orthorhombic lithium nickel vanadium oxide LiNiVO$_{4}$ (space group Cmcm, #63), shear strain of +5.4% between the [010] and [100] directions by AM05 => largest spin moment on one atom 1.509 μB
monoclinic MnPS$_{3}$ (space group C2/m, #12) by r2SCAN => largest spin moment on one atom 4.355 μB [experiment: ordered moment = 4.43 μB (monoclinic layered, antiferromagnetic, for Mn, neutron powder diffraction)]
rhombohedral barium iron titanium oxide BaFe$_{2}$TiO$_{6}$ (space group R3, #146) by PBE+U => largest spin moment on one atom 4.042 μB
rhombohedral lithium manganese niobium oxide Li$_{2}$MnNb$_{3}$O$_{8}$ (space group R3m, #160) by r2SCAN => largest spin moment on one atom 4.194 μB
rhombohedral nickel hafnium titanium oxide Ni$_{2}$HfTiO$_{6}$ (space group R3, #146), (0001) biaxial strain, ε = -1.6% by LDA+U => largest spin moment on one atom 1.691 μB
cubic lithium iron boride Li$_{2}$Fe$_{3}$B (space group P4$_{3}$32, #212) by PBE => largest spin moment on one atom 2.090 μB
scheelite-type CeAsO$_{4}$ by PBEsol => largest spin moment on one atom 0.900 μB
cubic Zn$_{3}$Cr$_{4}$O$_{6}$F$_{6}$ (space group I$\bar{4}$3m, #217) by r2SCAN => largest spin moment on one atom 2.960 μB
rhombohedral cesium chromium sulfide CsCrS$_{2}$ (space group R$\bar{3}$m, #166) by HSE06 => largest spin moment on one atom 2.894 μB
triclinic Rb$_{2}$Ni$_{3}$Ge$_{5}$O$_{14}$ (space group P$\bar{1}$, #2) by r2SCAN => largest spin moment on one atom 1.690 μB
orthorhombic bismuth cobalt gallium oxide Bi$_{2}$Co$_{2}$Ga$_{2}$O$_{9}$ (space group Pbam, #55) by r2SCAN => largest spin moment on one atom 0.000 μB
RbYCr2O6 (space group P4/mmm) by HSE06 => largest spin moment on one atom 1.817 μB